We ran GGA-PBEsol on the (110) surface of α-MoSi$_2$ [#139] (6.8 Å thick layer) and found that its work function is 4.27 eV. Experimentally, MoSi2 (I4/mmm) has a work function of 4.73 eV. We ran DFT-LDA on antimony-site tin (next to 6 Te) in a sheet of GeSb$_2$SeTe$_3$ (dopant: Sn, 12.5%) (remark: doubtful) and found that its work function is 4.70 eV. We ran GGA-PBEsol on the (001) surface of CoNi [Fd-3m] (5.2 Å film) and found that its work function is 4.96 eV. When the (001) surface of Fe [#225] (5.1 Å thick layer) is calculated with GGA-PBEsol (remark: doubtful), the work function is 5.05 eV. When Fe (Im-3m) is measured, the work function is 4.67 eV ((001) face). We ran r2SCAN meta-GGA on the (100) surface of TiTaGe$_2$Si$_2$ [#5] (6.4 Å thick layer) and found that its work function is 4.27 eV. When a (110)-cut slab of AgPb (thickness ≈ 13 Å, Hg substituted for the outermost Ag) is calculated with r2SCAN meta-GGA, the work function is 4.13 eV. When the (010) surface of TaWMo2Si8 [Cmm2] (11.8 Å film) is calculated with GGA-PBE, the work function is 4.39 eV. When the (100) surface of NiFe [#12] (8.3 Å thick layer) is calculated with GGA-PBE, the work function is 4.85 eV. We ran PW91 on the (010) surface of WGeSi [Cmcm] (12.1 Å film) (remark: doubtful) and found that its work function is 4.22 eV. We ran r2SCAN meta-GGA on the (100) surface of eta2-AlCu (6.0 Å thick layer) and found that its work function is 4.26 eV. When the (110) surface of Li$_2$GaPTe [#123] (7.6 Å thick layer) is calculated with GGA-PBE, the work function is 4.40 eV. When the (110) surface of fcc Sn (6.8 Å thick layer) is calculated with DFT-LDA, the work function is 4.15 eV. In experiments on Sn (I41/amd), the work function is 4.39 eV (approximate, photoelectric threshold).